DFT-r2SCAN predicts that a sheet of In$_{2}$Ga$_{2}$Te$_{2}$SeS has an electron affinity of 4.09 eV.
PBE+D4 predicts that Sb$_{2}$BiBrI$_{2}$ (P2$_{1}$, No. 4) (remark: doubtful: the gap is so narrow that the bands may be crossed or inverted) has a calculated band gap of 0.11 eV.
BLYP gives Sc$_{3}$Pb (I4/mmm, No. 139) a density of states within about 0.2 eV of the Fermi level of 1.459 states/eV per atom and a mean Fermi velocity of 1.713 10⁵ m/s.
DFT-PBEsol predicts that B$_{4}$SbAs$_{3}$ (P$\bar{4}$3m, No. 215) (remark: doubtful: it includes the strain energy of another functional's geometry) has an energy of mixing from BAs and BSb in the F-43m structure of 50.20 meV/atom.
PBE+D3(BJ) predicts that a neutral vacancy on the O sublattice in β-H$_{2}$CdO$_{2}$ (-1.6% biaxial strain in the (0001) plane of the ordered structure, 45-atom supercell) has a calculated widest gap near the Fermi level of 2.259 eV and a calculated gap between filled and empty levels of 2.259 eV. Experiment gives H2CdO2 (P-3m1) a band gap of 4.45 eV (nanostructure, 40 nm, optical absorption).
DFT (LDA) predicts that MoP (11$\bar{2}$0) (P$\bar{6}$m2, No. 187) (4.8-Å-thick slab) has a density of states within about 0.2 eV of the Fermi level of 0.428 states/eV per atom.
DFT-PBEsol predicts that rocksalt PbS (001) (9.0-Å-thick slab) has a calculated band gap of 0.94 eV. Measurements on bulk PbS (Fm-3m) find a band gap of 0.41 eV (bulk).
DFT-PBEsol predicts that the (0001) facet of hexagonal diamond (C) (10.4 Å thick hydrogen-passivated film) has an ionization energy of 3.24 eV.
HSEsol gives a sheet of CaCdBr4 (C2/m) (2 layers) an electron affinity of 3.86 eV.
DFT-PBE predicts that Pt substituting for Li (2-fold site) in Li3N (P6/mmm) (under +1% of biaxial strain in the (0001) plane, 1 in 24) (remark: doubtful) has a calculated widest gap near the Fermi level of 0.284 eV. Experimentally, undoped Li3N (P6/mmm) has a band gap of 2.2 eV (300 K).
PBE+D3(BJ) predicts that a sheet of Cu2STe (P4mm) (2 layers) (remark: doubtful) has a work function of 4.83 eV.
DFT-PBE predicts that Ga$_{2}$Al$_{3}$As$_{4}$Sb (R3m, No. 160) has a lattice constant a of 4.126 Å, a lattice constant c of 50.53 Å, a density of 4.292 g/cm³, a mean distance to the nearest neighbour of 2.501 Å and a shortest distance between two atoms of 2.482 Å.